- GaAlO3 [P21/m], on the lattice of ScAlO3: hybrid DFT (HSE06) theoretical smallest valence-to-conduction band gap at the same k-point 4.461 eV [experiment: GaAlO3 (alloy, R-3c): band gap 6.45 eV (film, XPS energy-loss onset)]
- rock-salt lead(II) selenide, external pressure of 4 GPa: DFT (r2SCAN) mean atomic volume 27.6 Å^3/atom [experiment: PbSe (Fm-3m) at ambient pressure: volume 28.71 Å³/atom (diffraction)]
- Cs2SiH6 [Fm-3m]: DFT (PBEsol) heat of formation -0.28 eV atom⁻¹
- AlInSi2S6 [Cm], -1.2% uniaxial strain along [100]: r2SCAN+D3(BJ) softest optical mode frequency at q = 0 (negative if unstable) 62.43 cm⁻¹
- FeRh₂In [No. 123], external pressure of 6 GPa: TASK theoretical energy band gap 0.00 eV
- SrAl₂S₂Se₂ [No. 66]: DFT (PBEsol) static ε_r 9.2
- Ta₂RuAl [No. 71]: MS2 mean atomic volume 15.7 Å^3/atom
- K2Mg2AsBi [P4mm]: DFT (PBEsol) mean atomic volume 29.6 Å^3/atom
- Ta₄Pt [No. 166]: PET-OMat-S (machine-learned potential) heat of formation -0.19 eV atom⁻¹
- Na₂RuO₂Cl₄ [No. 139]: DFT (LDA) heat of formation -1.32 eV atom⁻¹
- AsPO2F6 [P-1]: rVV10 (remark: without LO-TO splitting) highest Γ-point phonon frequency 1124 cm⁻¹
- Ag₂CaPbBr₆ [No. 146]: hybrid DFT (HSE06) heat of formation -1.20 eV atom⁻¹
- Cd₂ZnO₃ [No. 9]: B1WC theoretical energy band gap 1.03 eV
- Mo₈FeW [No. 2]: PET-OMat-S (machine-learned potential) (remark: not the ground state) heat of formation 0.07 eV atom⁻¹
- GeSi₆C [No. 156]: GFN1-xTB (tight binding) (remark: without LO-TO splitting) highest Γ-point phonon frequency 496 cm⁻¹
- BaPt₃Si₂ [No. 191], with the lattice vectors of BaPt₃Ge₂: DFT (PBEsol) (remark: doubtful) N(E) within ~0.2 eV of E_F 0.630 states/eV per atom